Simulation summary

SOGGA run on TaCo5 (space group C2/m) finished: density of electronic states g(E) within roughly 0.2 eV on either side of the Fermi level = 1.149 states/eV per atom, spin polarization near the Fermi level = -46.63 %, maximum site-projected spin moment = 1.280 μ_B
HSE12s run on orthorhombic Mg4PtRh (space group Cmmm) finished: density of electronic states g(E) within roughly 0.2 eV on either side of the Fermi level = 0.190 states/eV per atom
DFT (PBEsol) run on tetragonal Fe3CoAl4 (space group P4/mmm) finished: density of electronic states g(E) within roughly 0.2 eV on either side of the Fermi level = 0.891 states/eV per atom, spin polarization near the Fermi level = -65.99 %, maximum site-projected spin moment = 0.718 μ_B, E_MAE (easy axis > 0) = -0.009 meV per atom, MAE per unit volume (positive for easy-axis anisotropy) = -0.129 MJ/m³, orbital magnetic moment of the most magnetic element = 0.038 μ_B
DFT (PBEsol) run on tetragonal CaCoGe (space group P4/nmm), at 9 GPa finished: density of electronic states g(E) within roughly 0.2 eV on either side of the Fermi level = 0.623 states/eV per atom
DFT (r2SCAN) run on tetragonal SnSe3 (space group P4/nmm) finished: density of electronic states g(E) within roughly 0.2 eV on either side of the Fermi level = 0.286 states/eV per atom, GH = 17.26 GPa, E_Hill = 44.94 GPa, elastic constant C11 = 126.2 GPa, elastic constant C12 = 68.09 GPa, elastic constant C13 = 12.43 GPa
AM05 run on Zr2MoGe2 (space group P4/mbm) finished: density of electronic states g(E) within roughly 0.2 eV on either side of the Fermi level = 0.331 states/eV per atom
rev-vdW-DF2 run on rhombohedral Sb3Te4 (space group R-3m), on the lattice of Sb3Se4 finished: density of electronic states g(E) within roughly 0.2 eV on either side of the Fermi level = 0.456 states/eV per atom
rMS-RPBEl run on trigonal Co7Au2 (space group P-31m) finished: density of electronic states g(E) within roughly 0.2 eV on either side of the Fermi level = 0.808 states/eV per atom, spin polarization near the Fermi level = -64.09 %, maximum site-projected spin moment = 1.854 μ_B
SCAN+rVV10 run on orthorhombic LaZn4 (space group Cmcm) finished: density of electronic states g(E) within roughly 0.2 eV on either side of the Fermi level = 0.514 states/eV per atom
OFR2 run on tetragonal Fe4CoPd2Ni (space group P4/mmm) finished: density of electronic states g(E) within roughly 0.2 eV on either side of the Fermi level = 0.814 states/eV per atom, spin polarization near the Fermi level = -63.26 %, maximum site-projected spin moment = 2.785 μ_B
mBEEF run on IrAgCu2Co4 (space group P3m1) finished: density of electronic states g(E) within roughly 0.2 eV on either side of the Fermi level = 0.525 states/eV per atom, spin polarization near the Fermi level = -43.41 %, maximum site-projected spin moment = 2.025 μ_B
r²SCAN-L run on Heusler TiCo2Al finished: density of electronic states g(E) within roughly 0.2 eV on either side of the Fermi level = 0.344 states/eV per atom, mean Fermi velocity ⟨vF⟩ = 3.551 10⁵ m/s, spin polarization near the Fermi level = 99.84 %, maximum site-projected spin moment = 0.661 μ_B [lab value: ordered moment = 0.35 μB (for Co)]
rev-vdW-DF2 run on AsSb5 (space group Cm), -0.8% biaxial strain in the (001) plane finished: density of electronic states g(E) within roughly 0.2 eV on either side of the Fermi level = 0.147 states/eV per atom, ΔE vs. the undeformed cell = 0.574 meV per atom, mean biaxial stress (tension positive) = -0.348 GPa
DFT (r2SCAN) run on hexagonal Ni6CuGe (space group P-6m2), +1% uniaxial strain along [1-100] finished: density of electronic states g(E) within roughly 0.2 eV on either side of the Fermi level = 0.943 states/eV per atom, spin polarization near the Fermi level = -60.65 %, maximum site-projected spin moment = 0.431 μ_B
DFT-LDA run on trigonal Ni3Zn2Sn (space group P-3m1) finished: density of electronic states g(E) within roughly 0.2 eV on either side of the Fermi level = 0.504 states/eV per atom
r²SCAN+SOC run on tetragonal lead iron tantalate (space group P4/mmm) (remark: not the ground state) finished: density of electronic states g(E) within roughly 0.2 eV on either side of the Fermi level = 0.110 states/eV per atom, maximum site-projected spin moment = 4.077 μ_B, largest orbital moment magnitude on any atom = 0.027 μ_B [lab value: Pb2FeTaO6 (alloy, R3m): ordered moment = 3.08 μB (for Fe, 10 K, neutron powder diffraction)]
DFT (PBEsol) run on monoclinic FePt2Pd6 (space group C2/m), +4.5% shear strain between [001] and [010] finished: density of electronic states g(E) within roughly 0.2 eV on either side of the Fermi level = 1.093 states/eV per atom, spin polarization near the Fermi level = -7.78 %, maximum site-projected spin moment = 3.335 μ_B, ΔE vs. the undeformed cell = 9.512 meV per atom, shearing stress (τ) = 4.712 GPa
DFT (r2SCAN) run on MAX-phase Ta2GaC, +1% biaxial strain in the (0001) plane finished: density of electronic states g(E) within roughly 0.2 eV on either side of the Fermi level = 0.382 states/eV per atom, ΔE vs. the undeformed cell = 2.510 meV per atom, mean biaxial stress (tension positive) = 2.695 GPa
DFT (PBEsol) run on hexagonal Cd2WNbN4 (space group P-6m2), at 7.5 GPa finished: density of electronic states g(E) within roughly 0.2 eV on either side of the Fermi level = 0.340 states/eV per atom
SCAN+rVV10 run on Ta3B4 (space group Immm) finished: density of electronic states g(E) within roughly 0.2 eV on either side of the Fermi level = 0.253 states/eV per atom
DFT-LDA run on tetragonal ordered In0.75Ga0.25As (space group I4/mmm), at 1 GPa finished: density of electronic states g(E) within roughly 0.2 eV on either side of the Fermi level = 0.550 states/eV per atom
r²SCAN-L run on orthorhombic Ca4RhAl3 (space group Pmm2), on the lattice of Ca4RhGa3 finished: density of electronic states g(E) within roughly 0.2 eV on either side of the Fermi level = 0.604 states/eV per atom
DFT (PBEsol) run on hexagonal Zr6CoSe2 (space group P-62m) (remark: doubtful: the k-mesh, or the interpolation on it, may be too coarse) finished: density of electronic states g(E) within roughly 0.2 eV on either side of the Fermi level = 0.628 states/eV per atom
DFT (PBEsol) run on monoclinic Ta2Ge3 (space group C2/m) finished: density of electronic states g(E) within roughly 0.2 eV on either side of the Fermi level = 0.304 states/eV per atom